Computed values

In experiments on CaF2 (Fm-3m), the highest zone-centre phonon is 323 cm⁻¹ (fluorite, single crystal, 300 K, Raman spectroscopy). alpha-CaF2 was studied in PET-MAD-S 1.6 (machine-learned potential) (remark: without LO-TO splitting), where its ω_max(Γ) equals 316 cm⁻¹.
Within PBE, TiGeN2O [Cc, No. 9] (sheared by +0.75% between the [001] and [100] axes) (remark: doubtful) is found to have an electron effective mass of 2.05 m_0.
Within PBEsol, Ni3Ga4 intermetallic [C2/m, No. 12] (sheared by +4.5% between the [010] and [100] axes) is found to have an average nearest-neighbour interatomic distance of 2.385 Å, a d_min(Ga–first shell) of 2.371 Å and a longest Ga bond length in the first coordination shell of 2.526 Å.
In experiments on Ta (Im-3m), the shear modulus is 69.2 GPa (bcc), the Young's modulus is 186 GPa (body-centered cubic, 298 K), the C11 is 267 GPa (bcc, single crystal, 298 K), the C12 is 161 GPa (single crystal, 300 K) and the C44 is 82 GPa (bcc). bcc Ta was studied in PET-OMat-S (machine-learned potential), where its arithmetic mean of the Voigt and Reuss shear moduli equals 34.40 GPa, its Young's modulus (Voigt–Reuss–Hill average) equals 97.26 GPa, its elastic stiffness constant C11 equals 226.2 GPa, its elastic stiffness constant C12 equals 167.9 GPa and its elastic stiffness constant C44 equals 38.41 GPa.
Hf2SiN4 [Pm, No. 6] was studied in PET-OMAD-S (machine-learned potential), where its V/N equals 14.3 Å³/atom.
the magnesium zinc oxide Mg3ZnO4 [P4/mmm, No. 123] was studied in RPBE, where its formation energy per atom equals -2.39 eV/atom.
the calcium palladium cobalt arsenide CaPdCoAs2 [I-4m2, No. 119] was studied in PBE, where its ρ equals 6.528 g/cm^3, its average nearest-neighbour interatomic distance equals 2.614 Å, its a equals 4.164 Å, its unit-cell edge length c equals 10.43 Å and its average distance from the Pd site to its 4 nearest neighbors equals 2.464 Å.
Experimentally, HfO2 (P21/c) has a volume of 11.53 Å³/atom (diffraction). Within PBEsol, rutile HfO2 [P42/mnm, No. 136] is found to have a V/N of 12.5 Å³/atom.